{"formula": "lutetium indium selenide Lu₂InSe", "sg": "No. 166", "xc": "r2SCAN meta-GGA", "theoretical density [g cm⁻³]": 9.174, "mean distance to the closest neighbouring atom [Å]": 2.877, "a-axis length [Å]": 3.821, "c lattice constant [Å]": 23.36, "mean Lu-site bond distance (CN = 3) [Å]": 2.809}
{"formula": "scandium niobium selenide Sc₄Nb₃Se", "sg": "No. 65", "xc": "r2SCAN meta-GGA", "theoretical density [g cm⁻³]": 5.287, "mean distance to the closest neighbouring atom [Å]": 2.716, "a-axis length [Å]": 9.815, "b-axis lattice constant [Å]": 11.16, "c lattice constant [Å]": 3.081, "mean Nb-site bond distance (CN = 6) [Å]": 2.936}
{"formula": "Zr2CrMnFe2", "sg": "C2/m", "xc": "r2SCAN meta-GGA", "remark": "doubtful", "theoretical density [g cm⁻³]": 7.145, "mean distance to the closest neighbouring atom [Å]": 2.668, "a-axis length [Å]": 8.720, "b-axis lattice constant [Å]": 5.078, "c lattice constant [Å]": 5.075, "β angle of the conventional unit cell [°]": 123.9}
{"formula": "LaP₂O₄I", "sg": "No. 123", "xc": "r2SCAN meta-GGA", "theoretical density [g cm⁻³]": 5.134, "mean distance to the closest neighbouring atom [Å]": 2.215, "a-axis length [Å]": 3.639, "c lattice constant [Å]": 9.567, "mean P-site bond distance (CN = 4) [Å]": 1.955}
{"formula": "ZnO", "sg": "P63mc", "xc": "r2SCAN meta-GGA", "theoretical density [g cm⁻³]": 5.726, "mean distance to the closest neighbouring atom [Å]": 1.971, "a-axis length [Å]": 3.224, "c lattice constant [Å]": 15.73, "mean O-site bond distance (CN = 4) [Å]": 1.972, "observed": "ZnO (phase not stated): density = 5606 kg/m³, or 5.606 g/cm³ (hexagonal)"}
{"formula": "scheelite-type silver pertechnetate", "sg": "No. 88", "xc": "DFT (PBEsol)", "theoretical density [g cm⁻³]": 5.721, "mean distance to the closest neighbouring atom [Å]": 1.844, "a-axis length [Å]": 5.258, "c lattice constant [Å]": 11.33, "mean Ag-site bond distance (CN = 8) [Å]": 2.496, "observed": "a = 5.303, c = 11.81 Å (100 K, diffraction)"}
{"formula": "TiAgSn", "sg": "P63/mmc", "xc": "r2SCAN meta-GGA", "theoretical density [g cm⁻³]": 8.061, "mean distance to the closest neighbouring atom [Å]": 2.797, "a-axis length [Å]": 4.641, "c lattice constant [Å]": 6.061, "mean Ti-site bond distance (CN = 14) [Å]": 3.072}
{"formula": "MnCo₂Al intermetallic", "sg": "No. 225", "xc": "r2SCAN meta-GGA", "theoretical density [g cm⁻³]": 7.314, "mean distance to the closest neighbouring atom [Å]": 2.451, "a-axis length [Å]": 5.661, "mean Co-site bond distance (CN = 8) [Å]": 2.451, "observed": "a = 5.756 Å (bulk)"}
{"formula": "Ti₄CoNi₇ intermetallic", "sg": "No. 10", "xc": "r2SCAN meta-GGA", "theoretical density [g cm⁻³]": 7.514, "mean distance to the closest neighbouring atom [Å]": 2.471, "a-axis length [Å]": 4.703, "b-axis lattice constant [Å]": 4.682, "c lattice constant [Å]": 6.637, "β angle of the conventional unit cell [°]": 90.41}
{"formula": "AlGaB₂Sb₃As", "sg": "No. 6", "xc": "r2SCAN meta-GGA", "theoretical density [g cm⁻³]": 5.279, "mean distance to the closest neighbouring atom [Å]": 2.295, "a-axis length [Å]": 6.605, "b-axis lattice constant [Å]": 3.916, "c lattice constant [Å]": 6.792, "β angle of the conventional unit cell [°]": 90.03}
{"formula": "Sn₇Se₄Te₃", "sg": "No. 160", "xc": "r2SCAN meta-GGA", "theoretical density [g cm⁻³]": 6.188, "mean distance to the closest neighbouring atom [Å]": 3.063, "a-axis length [Å]": 4.366, "c lattice constant [Å]": 74.58, "mean Sn-site bond distance (CN = 6) [Å]": 3.085}
{"formula": "Ti3TaNb2Mn3Ru3", "sg": "Cmm2", "xc": "r2SCAN meta-GGA", "theoretical density [g cm⁻³]": 9.437, "mean distance to the closest neighbouring atom [Å]": 2.627, "a-axis length [Å]": 4.328, "b-axis lattice constant [Å]": 12.99, "c lattice constant [Å]": 6.125, "average nearest-neighbor distance around Nb (CN = 14) [Å]": 2.834}